DFT results

K$_2$ZrTe$_3$ (P2$_1$/c, No. 14)
functional: r2SCAN+rVV10
V/N: 35.6 Å³/atom

Y$_2$Fe$_2$Ni$_{15}$ (R$\bar{3}$m, No. 166)
functional: r2SCAN
V/N: 12.4 Å³/atom

Sb$_4$Te$_3$S$_3$ (Pmc2$_1$, No. 26)
functional: HSE06+D3
V/N: 27.8 Å³/atom

Ti$_2$CrB$_2$ (P4/mbm, No. 127)
functional: PBEsol
V/N: 10.4 Å³/atom

A-site-ordered perovskite TmCu₃Fe₄O₁₂ (Im3̄)
functional: r2SCAN
V/N: 9.6 Å³/atom
experiment: volume = 9.76 Å³/atom (300 K, diffraction)

Tl$_2$SeBr$_4$ (I4/mmm, No. 139)
functional: HSEsol
V/N: 34.0 Å³/atom

1T-ZrS2 (P-3m1)
functional: r2SCAN+D4
V/N: 23.2 Å³/atom

Na$_6$SnBr$_8$ (Fm$\bar{3}$m, No. 225)
functional: HSE06
V/N: 29.4 Å³/atom

SnSb$_2$Te$_4$ (R$\bar{3}$m, No. 166)
functional: vdW-DF3-opt2
V/N: 32.4 Å³/atom
experiment: volume = 31.94 Å³/atom (diffraction)

Bi$_2$Te (P$\bar{3}$m1, No. 164)
functional: optB86b-vdW
V/N: 35.0 Å³/atom

SrCa3La2As2O12 (P1)
functional: r2SCANh
V/N: 12.7 Å³/atom

Mg4TeSe3 (P-43m)
functional: r2SCAN
V/N: 28.1 Å³/atom

CsZnScS3 (Cmcm)
functional: r2SCAN
V/N: 25.2 Å³/atom

Sr2Cu2ZrSe5 (C2/m)
functional: HSE06
V/N: 23.7 Å³/atom

LaNiO$_2$(O$_2$) (P$\bar{1}$, No. 2)
functional: r2SCAN+U
V/N: 12.9 Å³/atom

K$_4$BeAs$_2$ (R$\bar{3}$m, No. 166)
functional: r2SCAN+rVV10
V/N: 33.6 Å³/atom
experiment: volume = 34.33 Å³/atom (diffraction)

BaMn(AsO$_4$)$_2$ (C2/m, No. 12)
functional: r2SCAN+U
V/N: 14.0 Å³/atom

alpha-calcium pentafluoroaluminate
functional: r2SCAN
V/N: 13.1 Å³/atom
experiment: volume = 13.09 Å³/atom (diffraction)

CdZn$_4$Se$_5$ (I$\bar{4}$m2, No. 119)
functional: r2SCAN+rVV10
V/N: 23.5 Å³/atom

Ca2BeN2 (I4/mmm)
functional: r2SCAN
V/N: 14.4 Å³/atom

Mo$_5$Cr$_{11}$ (Pm, No. 6)
functional: LDA
V/N: 12.3 Å³/atom

CaGaP (Cmcm, No. 63)
functional: r2SCAN
V/N: 22.0 Å³/atom

CeMg$_2$Rh (Cmcm, No. 63)
functional: r2SCAN
V/N: 22.3 Å³/atom

Fe32O35 (P1)
functional: r2SCAN+U
V/N: 10.5 Å³/atom